DFT results

| Compound | Space group | Case | Theory | Remark | Result | measured |
|---|---|---|---|---|---|---|
| As2In6PSb3 | C2 | - | AM05 | doubtful: it includes the strain energy of another functional's geometry | ΔE_mix vs. C222 In6PAs5 and C222 In6PSb5 7.837 meV/atom | - |
| In5Sr | P6/mmm | +2.25% shear strain between [11-20] and [0001] | PET-MAD-S 1.6 (machine-learned potential) | without LO-TO splitting | top zone-centre optical mode 134 1/cm | - |
| BaCaSn | P4/nmm | - | optB88-vdW | doubtful: it includes the strain energy of another functional's geometry | ΔHf -0.75 eV atom⁻¹ | - |
| hafnium diantimonide (HfSb2) | P4/nmm | +6.75% shear strain between [110] and [001] | HISS+SOC | - | calculated energy band gap 0.00 eV | - |
| chalcopyrite magnesium silicon arsenide | - | - | MN15-L | - | calculated energy band gap 1.52 eV | band gap 1.83 eV |
| ordered SnS1.5Te0.25Se0.25 | P1 | - | HSE06+D3(BJ) | - | VRH shear modulus G 23.34 GPa; Hill-averaged Young's modulus 58.10 GPa; frequency of the highest optical mode at Γ in the computed cell 334.0 1/cm; Poisson's ratio (Hill) 0.245 | - |
| copper(I) iodide (CuI) | P-3m1 | - | vdW-DF3-opt1 | - | lowest zone-centre optic mode frequency (negative when imaginary) 35.97 1/cm | - |
| indium(III) chloride (InCl3) | C2/m | - | rVV10 | - | average volume per atom 26.8 Å³/atom | - |
| ordered Mg0.75Zn0.25O | Cmmm | at 4 GPa | DFT-r2SCAN | - | average volume per atom 9.2 Å³/atom | - |
| CClLa2 | R-3m | - | DFT-HSE06 | - | ΔHf -1.17 eV atom⁻¹ | - |
| AgInS2 | R3m | - | DFT-PBEsol | - | mass per unit volume 4.948 g/cm3; mean nearest-neighbour distance 2.452 Å; unit cell dimension a 4.112 Å; lattice parameter c 19.72 Å; mean distance d_avg of the 4 nearest atoms from the Ag site 2.483 Å | AgInS2 (chalcopyrite, I-42d): density 5 g/cm³ (X-ray) |
| strontium aluminate (SrAl2O4) | C2 | +1.5% biaxial strain in the (010) plane | DD-r2SCANH | - | calculated energy band gap 7.85 eV | unstrained SrAl2O4 (P21): band gap 6.5 eV |
| Pd3Zr | Pm-3m | on the lattice of TiPd3 | DFT-PBEsol | - | electron-phonon resistivity at 300 K 9.0 uOhm cm | - |
| AlAu | P-6m2 | 3 + 3 superlattice | WC | - | calculated energy band gap 0.00 eV | AlAu (monoclinic B31, P21/m): band gap 0 eV (metallic, no gap) |
| Ag2O5Se2Sr3Y2 | I4/mmm | - | DFT-PBEsol | - | lowest zone-centre optic mode frequency (negative when imaginary) -118.8 1/cm | - |
| B1 vanadium carbide | - | - | PET-OMAD-S (machine-learned potential) | - | bulk modulus B0 284 GPa | - |